Calculated properties

Within r²SCAN, defect chalcopyrite CdIn$_2$Te$_4$ is found to have a r2SCAN-calculated gap in the absence of spin-orbit effects of 1.37 eV. Experimentally, CdIn2Te4 (I-4) has a band gap of 1.2 eV (295 K, photocurrent spectroscopy).
calcium indium aluminum sulfide (CaInAlS$_4$) (Cmcm, no. 63) was studied in r²SCAN, where its r2SCAN-calculated gap in the absence of spin-orbit effects equals 1.92 eV.
CsCu3S2 (P-3m1) was studied in r²SCAN, where its r2SCAN-calculated gap in the absence of spin-orbit effects equals 1.70 eV.
Within r²SCAN, gamma-CuI (F$\bar{4}$3m, no. 216) is found to have a r2SCAN-calculated gap in the absence of spin-orbit effects of 1.73 eV. In experiments on it, the band gap is 3.12 eV (γ, zincblende, direct).
Within r²SCAN, YHS (P$\bar{6}$m2, no. 187) is found to have a r2SCAN-calculated gap in the absence of spin-orbit effects of 2.18 eV.
C$_9$H$_5$N (P$\bar{1}$, no. 2) was studied in r²SCAN, where its r2SCAN-calculated gap in the absence of spin-orbit effects equals 3.07 eV.
CuCoSiS$_4$ (Imma, no. 74) was studied in r²SCAN, where its r2SCAN-calculated gap in the absence of spin-orbit effects equals 0.66 eV.
Mg$_2$CdBr$_6$·12H$_2$O (R$\bar{3}$, no. 148) was studied in r²SCAN, where its r2SCAN-calculated gap in the absence of spin-orbit effects equals 4.24 eV.
Within r²SCAN, Sr$_6$Si$_2$NH (P2$_1$/c, no. 14) is found to have a r2SCAN-calculated gap in the absence of spin-orbit effects of 1.04 eV.
Within r²SCAN, potassium copper fluoride (KCuF$_6$) (C2/m, no. 12) is found to have a r2SCAN-calculated gap in the absence of spin-orbit effects of 0.99 eV.
Within r²SCAN, Sc$_2$O$_2$Se (I4/mmm, no. 139) is found to have a r2SCAN-calculated gap in the absence of spin-orbit effects of 1.54 eV.
elpasolite Cs2NaBiF6 was studied in r²SCAN, where its r2SCAN-calculated gap in the absence of spin-orbit effects equals 5.56 eV.
Mg$_2$NCl (R$\bar{3}$m, no. 166) was studied in r²SCAN, where its r2SCAN-calculated gap in the absence of spin-orbit effects equals 3.12 eV.
Within r²SCAN, Sb(CH$_3$)(N$_3$)$_2$ (P$\bar{1}$, no. 2) is found to have a r2SCAN-calculated gap in the absence of spin-orbit effects of 2.97 eV.
Within r²SCAN, Ca3PI3 (I4132) is found to have a r2SCAN-calculated gap in the absence of spin-orbit effects of 2.41 eV.
platinum tin sulfide (Pt$_2$SnS$_6$) (C2/m, no. 12) was studied in r²SCAN, where its r2SCAN-calculated gap in the absence of spin-orbit effects equals 1.43 eV.
Within r²SCAN, strontium gallium tantalum oxide (Sr$_2$GaTaO$_6$) (C2/m, no. 12) is found to have a r2SCAN-calculated gap in the absence of spin-orbit effects of 4.60 eV.
Within r²SCAN, strontium silver aluminum fluoride (Sr$_7$Ag$_2$Al$_6$F$_{34}$) (C2/m, no. 12) is found to have a r2SCAN-calculated gap in the absence of spin-orbit effects of 3.79 eV.
Pa2OF8 (C2/m) was studied in r²SCAN, where its r2SCAN-calculated gap in the absence of spin-orbit effects equals 3.93 eV.
Ca$_2$SiO$_4$ (C2/c, no. 15) was studied in r²SCAN, where its r2SCAN-calculated gap in the absence of spin-orbit effects equals 5.30 eV.
Within r²SCAN, potassium barium lead fluoride (K$_2$BaPbF$_8$) (P2/m, no. 10) is found to have a r2SCAN-calculated gap in the absence of spin-orbit effects of 2.70 eV.
rubidium lanthanum titanium sulfide (RbLaTiS$_4$) (P2$_1$/m, no. 11) was studied in r²SCAN, where its r2SCAN-calculated gap in the absence of spin-orbit effects equals 2.50 eV.
barium titanium oxide (BaTiO$_3$) (Amm2, no. 38) was studied in r²SCAN, where its r2SCAN-calculated gap in the absence of spin-orbit effects equals 2.66 eV. In experiments on BaTiO3 (P4mm), the band gap is 3.4 eV.
SrGeN$_2$ (P2$_1$/c, no. 14) was studied in r²SCAN, where its r2SCAN-calculated gap in the absence of spin-orbit effects equals 3.21 eV.
TlCrO$_4$F (C2/m, no. 12) was studied in r²SCAN, where its r2SCAN-calculated gap in the absence of spin-orbit effects equals 2.23 eV.
Within r²SCAN, C$_{10}$H$_{16}$N$_2$O$_4$ (P2$_1$, no. 4) is found to have a r2SCAN-calculated gap in the absence of spin-orbit effects of 3.78 eV.
Within r²SCAN, Ba2Sr2Sb3 (C2/m) is found to have a r2SCAN-calculated gap in the absence of spin-orbit effects of 0.92 eV.
C10H10N4PtS4 (P-1) was studied in r²SCAN, where its r2SCAN-calculated gap in the absence of spin-orbit effects equals 0.44 eV.
Within r²SCAN, magnesium tungsten oxide (MgWO$_4$) (C2/c, no. 15) is found to have a r2SCAN-calculated gap in the absence of spin-orbit effects of 4.23 eV. When MgWO4 (wolframite, monoclinic, P2/c) is measured, the band gap is 4.06 eV.
Within r²SCAN, Hg2CdO2(SO4) (P-1) is found to have a r2SCAN-calculated gap in the absence of spin-orbit effects of 1.92 eV.
Within r²SCAN, barium cerium sulfide (Ba$_3$CeS$_7$) (Imm2, no. 44) is found to have a r2SCAN-calculated gap in the absence of spin-orbit effects of 1.19 eV.
Ra(OH)Cl (Pnma, no. 62) was studied in r²SCAN, where its r2SCAN-calculated gap in the absence of spin-orbit effects equals 5.32 eV.